Within r2SCAN+D4, zirconium trisulfide (ZrS3) (No. 11) (remark: without LO-TO splitting) is found to have a highest phonon wavenumber at q = 0 (without LO–TO splitting) of 541 1/cm. Experiment gives it a highest zone-centre phonon of 530 cm⁻¹ (298 K, Ag mode, Raman).

Within PBE0, lithium metagermanate (Li2GeO3) (No. 36) (remark: without LO-TO splitting) is found to have a highest phonon wavenumber at q = 0 (without LO–TO splitting) of 821 1/cm.

Within RPBE, zinc-blende CuCl (F-43m) (remark: without LO-TO splitting) is found to have a highest phonon wavenumber at q = 0 (without LO–TO splitting) of 98 1/cm. In the lab, it shows a highest zone-centre phonon of 173 cm⁻¹ (single crystal, 80 K, Raman).

rock-salt strontium sulfide (No. 225) was studied in PBE (remark: without LO-TO splitting), where its highest phonon wavenumber at q = 0 (without LO–TO splitting) equals 172 1/cm. In the lab, it shows a zone-centre TO phonon of 185 cm⁻¹.

Within r2SCAN+D3, WOCl4 (I4) (remark: D3 may have made this false; without LO-TO splitting) is found to have a highest phonon wavenumber at q = 0 (without LO–TO splitting) of 826 1/cm.

NaI (Fm-3m) was studied in r2SCAN+D4 (remark: without LO-TO splitting), where its highest phonon wavenumber at q = 0 (without LO–TO splitting) equals 120 1/cm. Experimentally, NaI (Fm-3m) has a highest zone-centre phonon of 115 cm⁻¹ (film, far-infrared transmission).

brucite magnesium hydroxide (No. 164) was studied in PBE (remark: without LO-TO splitting), where its highest phonon wavenumber at q = 0 (without LO–TO splitting) equals 3734 1/cm. Measurements on it find a highest zone-centre phonon of 3697 cm⁻¹ (brucite, powder, FTIR).

Within rev-vdW-DF2, wittichenite Cu3BiS3 (remark: without LO-TO splitting) is found to have a highest phonon wavenumber at q = 0 (without LO–TO splitting) of 345 1/cm. Measurements on Cu3BiS3 (P212121) find a highest zone-centre phonon of 331 cm⁻¹ (film, Raman).

Within PBE+D3, NaCl-type potassium iodide (remark: without LO-TO splitting) is found to have a highest phonon wavenumber at q = 0 (without LO–TO splitting) of 105 1/cm. Measurements on KI (Fm-3m) find a highest zone-centre phonon of 101 cm⁻¹ (film, far-infrared transmission).

Within r2SCAN0, zinc-blende boron phosphide (remark: without LO-TO splitting) is found to have a highest phonon wavenumber at q = 0 (without LO–TO splitting) of 853 1/cm. In experiments on it, the highest zone-centre phonon is 794 cm⁻¹ (zinc blende, 300 K, Raman scattering).

Within r2SCAN+D3, delta-titanium nitride (remark: without LO-TO splitting) is found to have a highest phonon wavenumber at q = 0 (without LO–TO splitting) of 537 1/cm.

NaCl-type sodium bromide was studied in r²SCAN (remark: without LO-TO splitting), where its highest phonon wavenumber at q = 0 (without LO–TO splitting) equals 139 1/cm. When NaBr (Fm-3m) is measured, the highest zone-centre phonon is 135 cm⁻¹ (film, far-infrared transmission).

AlTi2C MAX phase (No. 194) was studied in vdW-DF3-opt2 (remark: without LO-TO splitting), where its highest phonon wavenumber at q = 0 (without LO–TO splitting) equals 652 1/cm.

Within revPBE+D3, chalcopyrite-type zinc germanium phosphide (remark: without LO-TO splitting) is found to have a highest phonon wavenumber at q = 0 (without LO–TO splitting) of 405 1/cm. Experiment gives it a highest zone-centre phonon of 399 cm⁻¹ (optical phonon spectroscopy).

spinel mercury chromium sulfide was studied in r2SCAN+D3 (remark: D3 may have made this false; without LO-TO splitting), where its highest phonon wavenumber at q = 0 (without LO–TO splitting) equals 392 1/cm.

zinc-blende aluminum nitride was studied in AM05 (remark: without LO-TO splitting), where its highest phonon wavenumber at q = 0 (without LO–TO splitting) equals 650 1/cm. Experimentally, AlN (F-43m) has a highest zone-centre phonon of 646 cm⁻¹ (film, infrared spectroscopic ellipsometry).